Na$_{2}$AgCl$_{3}$ (Immm), -2% biaxial strain in the (001) plane
functional: HSE06
remark: without LO-TO splitting
top optical phonon: 206 cm-1

In$_{4}$Ga$_{2}$P$_{3}$As$_{3}$ (P3m1), at 1 GPa
functional: PET-OMat-S (machine-learned potential)
lowest optical phonon at the zone centre (negative if imaginary): 31.43 cm⁻¹

BaLaNi$_{2}$As$_{2}$ (P-3m1)
functional: r2SCAN
phonon-limited resistivity at 300 K: 24.6 μΩ cm

MoIrGe (F-43m)
functional: vdW-DF3-opt2
density of states within about 0.2 eV of the Fermi level: 0.801 states/eV per atom
mean Fermi velocity: 3.477 10⁵ m/s

orthorhombic GeS (Pnma), +3% shear strain between [010] and [100]
functional: rVV10
calculated smallest direct gap: 1.347 eV
experiment: unstrained GeS (Pnma): smallest direct gap 1.6 eV (single crystal, room-temperature absorption)

Cs2TiSe3 (Cmcm)
functional: HSE06
lattice constant a: 13.12 Å
lattice constant b: 9.463 Å
lattice constant c: 6.871 Å
density: 4.285 g/cm³
mean distance to the nearest neighbour: 2.835 Å
shortest distance from Se to its first shell of neighbours: 2.345 Å

BaZn$_{2}$Si$_{2}$ (P-3m1)
functional: PBEsol
lowest optical phonon at the zone centre (negative if imaginary): 23.87 cm⁻¹

RuCoPbO$_{6}$ (P312), at 8 GPa
functional: PET-OMat-S (machine-learned potential)
lowest optical phonon at the zone centre (negative if imaginary): 84.31 cm⁻¹

GeCu$_{2}$O$_{4}$ (Fddd), +1% biaxial strain in the (110) plane
functional: HSE06
net moment: 0.00 μB/atom

Pt$_{4}$GaSn (P4/mmm)
functional: r2SCAN
resistivity from phonons at 300 K (in the basal plane): 5.040 μΩ cm
resistivity from phonons at 300 K (along c): 4.832 μΩ cm
electron-phonon coupling constant λ: 0.258
electrons' mean free path at 300 K: 20.13 nm

Hg$_{3}$Zn$_{4}$Te$_{7}$ (I-4m2)
functional: PBEsol
lowest optical phonon at the zone centre (negative if imaginary): 14.51 cm⁻¹
mean lattice thermal conductivity at 300 K: 2.267 W/(m K)
lattice thermal conductivity across the c axis at 300 K: 2.675 W/(m K)
mean lattice thermal conductivity at 300 K with a single isotope of each element: 2.289 W/(m K)

K2YBiS4 (P2/m)
functional: HISS+SOC
calculated band gap: 2.50 eV

ordered Rb$_{0.5}$K$_{0.5}$AuC$_{2}$ (P-4m2)
functional: SevenNet-0 (machine-learned potential)
energy of formation: 0.12 eV/atom

CaAg$_{2}$InS$_{4}$ (I-42m)
functional: PET-MAD-S 1.6 (machine-learned potential)
energy of formation: -0.87 eV/atom

ordered WVSi$_{1.5}$Ge$_{0.5}$ (Pm)
functional: HSE06
remark: doubtful: it includes the strain energy of another functional's geometry
energy of formation: -0.11 eV/atom

Lu$_{2}$AsBi (R-3m), +1.2% biaxial strain in the (0001) plane
functional: OFR2
density of states within about 0.2 eV of the Fermi level: 0.147 states/eV per atom
energy relative to the unstrained cell: 3.615 meV/atom
mean in-plane stress, positive in tension: 1.490 GPa